DFT results

When GeSnPSb (R3m) is calculated with PBE+D3(BJ), the formation energy is 0.2 eV/atom.
When sodium niobium oxide (NaNbO<sub>3</sub>) (R3c) is calculated with PBEsol, the lattice parameter along the a axis is 5.484 Å, the cell length c is 13.70 Å, the D<sub>calc</sub> is 4.576 g/cc, the average nearest-neighbour interatomic distance is 1.995 Å, the minimum first-shell distance around Na is 2.404 Å and the distance from Na to its farthest first-shell neighbor is 2.538 Å. Measurements on it find a = 5.486, c = 13.73 Å (84 K, diffraction). Measurements on NaNbO3 (orthorhombic, Pbcm) find a density of 4.55 g/cm³.
We ran r2SCAN on GeSi<sub>7</sub>C<sub>8</sub> (R3m) and found that its CBM effective mass is 0.50 mₑ.
We ran PET-OMat-S (machine-learned potential) on the Hg-Zn compound Hg<sub>3</sub>Zn (Fm-3m) and found that its mean atomic volume is 26 Å³/atom.
We ran HSE06 on KLiTaNbO<sub>6</sub> (R3) and found that its calculated direct gap E<sub>g</sub>,dir is 4.089 eV.
We ran LDA on B3Sb2As (Imm2) (+0.75% biaxial strain in the (001) plane) and found that its CBM effective mass is 0.29 mₑ.
We ran PBE on potassium scandium iron oxide (KScFe<sub>2</sub>O<sub>4</sub>) (P4/mmm) and found that its D<sub>calc</sub> is 4.192 g/cc, its average nearest-neighbour interatomic distance is 2.092 Å, its lattice parameter along the a axis is 3.826 Å, its cell length c is 7.027 Å and its ⟨d<sub>NN</sub>⟩ (K site, 8-fold coordination) is 2.886 Å.
We ran PBE on NaNiSe2 (C2/c) (-1% biaxial strain in the (001) plane) and found that its mean atomic volume is 22 Å³/atom.
We ran PBEsol on NbVCSi (P4/mmm) and found that its N(E) within ~0.2 eV of E<sub>F</sub> is 0.664 states/eV per atom and its mean carrier speed at the Fermi energy is 4.327 10⁵ m/s.
We ran WC on indium scandium oxide (InScO<sub>3</sub>) (R3c) and found that its CBM effective mass is 0.39 mₑ.
We ran PBEsol on In<sub>2</sub>AsP (P-4m2) and found that its formation energy is 0.1 eV/atom.
When cubic Mg<sub>2</sub>Ge is calculated with LDA, the G<sub>Hill</sub> is 46.22 GPa, the polycrystalline Young's modulus (Hill) is 108.9 GPa, the elastic tensor component C<sub>11</sub> is 118.5 GPa, the elastic tensor component C<sub>12</sub> is 25.48 GPa, the elastic tensor component C<sub>44</sub> is 46.04 GPa and the VRH Poisson's ratio is 0.178. As measured, Mg2Ge (Fm-3m) has a shear modulus of 46.9 GPa (single crystal, isotropic average of measured single-crystal elastic constants), a C11 of 117.9 GPa (sound velocities), a C12 of 23 GPa and a C44 of 46.5 GPa (sound velocities).
When copper zinc hafnium oxide (Cu<sub>2</sub>ZnHfO<sub>4</sub>) (P-3m1) is calculated with PBEsol, the calculated E<sub>gap</sub> is 0.0 eV.
When tantalum molybdenum aluminum carbide (Ta<sub>3</sub>Mo<sub>3</sub>Al<sub>2</sub>C<sub>4</sub>) (P3m1) is calculated with PBEsol, the N(E) within ~0.4 eV of E<sub>F</sub> is 0.427 states/eV per atom.
When iridium cobalt silicide (IrCoSi<sub>2</sub>) (P2<sub>1</sub>) (-1% uniaxial strain along [100]) is calculated with PET-OMat-S (machine-learned potential), the E(ε) − E(0) is 0.687 meV atom⁻¹ and the axial stress under uniaxial loading (tensile positive) is -1.829 GPa.
When SrNbSbS<sub>6</sub> (P312) is calculated with MACE-MPA-0 (machine-learned potential), the formation energy is -0.8 eV/atom.
When indium gallium telluride (InGaTe<sub>2</sub>) (P-6m2) is calculated with PET-OMAD-S+D3(BJ) (machine-learned potential), the elastic tensor component C<sub>44</sub> is 8.32 GPa and the VRH Poisson's ratio is 0.311.
We ran PBE+U on Na6VMn2F18 (P-3m1) and found that its mean atomic volume is 14 Å³/atom.
We ran vdW-DF-C09 on hexagonal Mg<sub>2</sub>Ni (P6<sub>2</sub>22) (remark: doubtful: it includes the strain energy of another functional's geometry) and found that its formation energy is -0.1 eV/atom. When it is measured, the formation enthalpy is -51.9 kJ/mol.
When a nanosheet of aluminum nitride (AlN) is calculated with PBE, the average nearest-neighbour interatomic distance is 1.807 Å, the thickness between the outermost atoms is 0.000 Å, the lattice parameter along the a axis is 3.129 Å and the ⟨d<sub>NN</sub>⟩ (Al site, 3-fold coordination) is 1.807 Å.
When SnGeSiN<sub>4</sub> (Pm) (-3.6% biaxial strain in the (100) plane, other dimensions held) is calculated with PBEsol, the average nearest-neighbour interatomic distance is 1.785 Å, the minimum first-shell distance around Si is 1.693 Å and the distance from Si to its farthest first-shell neighbor is 1.758 Å.
We ran PBE on MgGeP<sub>2</sub> (I-42d) (on the lattice of MgSiP2) and found that its CBM effective mass is 0.36 mₑ.
When the Ca-Hg-Bi compound CaHgBi (F-43m) (on the lattice of CaAuBi) is calculated with r2SCAN, the N(E) within ~0.2 eV of E<sub>F</sub> is 0.571 states/eV per atom and the mean carrier speed at the Fermi energy is 5.629 10⁵ m/s.
When hafnium zirconium tantalum nitride (HfZrTaN<sub>3</sub>) (P-3m1) is calculated with PET-OMat-S (machine-learned potential), the G<sub>Hill</sub> is 114.8 GPa, the polycrystalline Young's modulus (Hill) is 301.3 GPa, the elastic tensor component C<sub>11</sub> is 410.9 GPa, the elastic tensor component C<sub>12</sub> is 176.1 GPa, the elastic tensor component C<sub>13</sub> is 218.8 GPa and the elastic tensor component C<sub>33</sub> is 365.6 GPa.
When the Ba-Ga compound BaGa<sub>2</sub> (P4/nmm) is calculated with PBEsol, the formation energy is -0.5 eV/atom.
We ran PBEsol on α-NiS (P6<sub>3</sub>/mmc) (+1.2% biaxial strain in the (11-20) plane) (remark: doubtful) and found that its mean carrier speed at the Fermi energy is 3.440 10⁵ m/s.
When Pt<sub>4</sub>Ni<sub>4</sub>GeSi<sub>7</sub> (Pm) (-2.4% biaxial strain in the (001) plane) is calculated with PBE, the mean atomic volume is 14 Å³/atom.
We ran PET-MAD-S 1.6 (machine-learned potential) on tantalum vanadium gallium germanide (Ta<sub>3</sub>V<sub>3</sub>GaGe) (R3) (-0.75% biaxial strain in the (10-10) plane) and found that its E(ε) − E(0) is 1.356 meV atom⁻¹ and its ⟨σ<sub>∥</sub>⟩ (tension positive) is -1.966 GPa.
When GeScSbSe<sub>2</sub>Te<sub>2</sub> (I-4m2) (-1.2% uniaxial strain along [001]) is calculated with r2SCAN, the E(ε) − E(0) is 1.693 meV atom⁻¹ and the axial stress under uniaxial loading (tensile positive) is -1.584 GPa.
When LuYO<sub>2</sub>F<sub>2</sub> (R3m) is calculated with SevenNet-0 (machine-learned potential), the formation energy is -3.9 eV/atom.
When PbSi4C5 (R3m) is calculated with PBEsol, the calculated E<sub>gap</sub> is 0.2 eV.
We ran PBEsol on HgFeAl4O8 (F-43m) and found that its net magnetization is 0.3 μB/atom.